Computed values

crystal  space group  system  expt.  functional  remark  result
C3GeSn4  P-43m  -  -  HSE06  -  computed energy gap 0.00 eV
Ga2AlAsSb2  P3m1  -  -  PBEsol  -  lowest optical phonon frequency at Γ (imaginary shown as negative) 40.70 cm^-1
beta-germanium nitride  P6_3/m  -  -  PBE  -  cell volume per atom 12.9 Å³/atom
iron palladium  Pm-3m  -  -  LDA  not the ground state  computed energy gap 0.00 eV
LiH  Fm-3m  -  -  PBEsol  -  computed smallest direct gap 2.732 eV
MoSSe  -  ultrathin sheet  -  HSE06@PBE  doubtful  ionization energy 6.13 eV
Cl4Cs6O  R-3c  +2% axial strain in the [0001] direction  unstrained Cl4Cs6O (R-3c): volume 38.18 Å³/atom (diffraction)  MACE-MPA-0 (machine-learned potential)  -  cell volume per atom 41.2 Å³/atom
LuNi5  P6/mmm  under +1.12% shear between [0001] and [11-20]  -  PBE  -  net spin moment 0.26 Bohr magnetons per atom